With DFT (PBEsol), we obtain for Ni6Pt3Fe2Mn (Pmm2) ((100) biaxial strain, ε = +2.4%) a lattice constant a of 3.526 Å, a lattice constant b of 3.741 Å, a lattice constant c of 11.12 Å, a density of 12.50 g/cm³, a mean distance to the nearest neighbour of 2.510 Å and a shortest distance from Fe to its first shell of neighbours of 2.436 Å.
With PBE+D3(BJ), we obtain for As2Se3 (C2/m) a lattice constant a of 13.23 Å, a lattice constant b of 3.749 Å, a lattice constant c of 9.276 Å, a density of 5.613 g/cm³, a mean distance to the nearest neighbour of 2.539 Å and a β of the conventional cell of 96.04 °. In experiments on it, a = 13.37, b = 3.73, c = 9.31 Å (powder, diffraction, on the paper's own axes). In experiments on As2Se3 (amorphous, glass), the density is 4.64 g/cm³.
Calculations on Co6MgSi4Ge2 (P3m1) ((0001) biaxial strain, ε = +2%) with DFT (PBEsol) yield a lattice constant a of 4.994 Å, a lattice constant c of 7.409 Å, a density of 6.594 g/cm³, a mean distance to the nearest neighbour of 2.351 Å, a shortest distance from Ge to its first shell of neighbours of 2.372 Å and a longest distance from Ge to its first shell of neighbours of 2.603 Å.
With DFT (r2SCAN), we obtain for Ga (I-43d) a lattice constant a of 5.979 Å, a density of 6.500 g/cm³, a mean distance to the nearest neighbour of 2.796 Å, a shortest distance from Ga to its first shell of neighbours of 2.796 Å and a longest distance from Ga to its first shell of neighbours of 2.796 Å. As measured, Ga (orthorhombic, Cmce) has a density of 5.904 g/cm³.
Calculations on AlScYN3 (C2/m) ([001] axis strained uniaxially by +2.4%) with DFT (PBE) yield a lattice constant a of 10.53 Å, a lattice constant b of 3.191 Å, a lattice constant c of 9.278 Å, a density of 4.774 g/cm³, a mean distance to the nearest neighbour of 2.156 Å and a shortest distance from Y to its first shell of neighbours of 2.309 Å.
With DFT (PBE), we obtain for quartz (SiO2) (P3221) ([0001] axis strained uniaxially by +2%) a lattice constant a of 5.018 Å, a lattice constant c of 5.628 Å, a density of 2.439 g/cm³, a mean distance to the nearest neighbour of 1.626 Å, a shortest distance from O to its first shell of neighbours of 1.626 Å and a longest distance from O to its first shell of neighbours of 1.629 Å. Experiment gives unstrained SiO2 (alpha-quartz, P3121) a = 4.913, c = 5.405 Å (powder XRD). Experiment gives unstrained SiO2 (β-quartz (low-temperature form, trigonal), P3121) a density of 2.65 g/cm³ (293 K).
With DFT (PBE), we obtain for cubic Ti2C a lattice constant a of 8.636 Å, a density of 4.444 g/cm³, a mean distance to the nearest neighbour of 2.107 Å, a shortest distance from Ti to its first shell of neighbours of 2.107 Å and a longest distance from Ti to its first shell of neighbours of 2.107 Å. Experimentally, it has a = 8.6 Å (ordered carbon vacancies, 33 at.% C).
Calculations on Tl2CrO3 (Cmcm) with PBE+U yield a lattice constant a of 9.909 Å, a lattice constant b of 12.47 Å and a lattice constant c of 3.980 Å.
Calculations on AlCoLa2O6 (P4/mmm) (pressure: 5 GPa) with DFT (PBE) yield a lattice constant a of 3.784 Å, a lattice constant c of 7.561 Å, a density of 7.053 g/cm³, a mean distance to the nearest neighbour of 2.044 Å and a mean distance from the Co site to its 6 nearest neighbours of 1.891 Å.
With DFT (PBE), we obtain for LiBS2 (R3m) (at 4 GPa) a lattice constant a of 3.312 Å, a lattice constant c of 18.32 Å, a density of 2.343 g/cm³, a mean distance to the nearest neighbour of 1.953 Å, a shortest distance from B to its first shell of neighbours of 1.757 Å and a longest distance from B to its first shell of neighbours of 1.757 Å.
With DFT (r2SCAN), we obtain for PbTi2SnO6 (P4/mmm) a lattice constant a of 3.925 Å, a lattice constant c of 7.850 Å, a density of 7.106 g/cm³, a mean distance to the nearest neighbour of 2.122 Å, a shortest distance from O to its first shell of neighbours of 1.952 Å and a longest distance from O to its first shell of neighbours of 1.973 Å.
With rev-vdW-DF2, we obtain for GeSn2C3 (P3m1) a lattice constant a of 3.057 Å, a lattice constant c of 11.35 Å, a density of 6.257 g/cm³, a mean distance to the nearest neighbour of 1.984 Å, a shortest distance from C to its first shell of neighbours of 1.448 Å and a longest distance from C to its first shell of neighbours of 1.848 Å.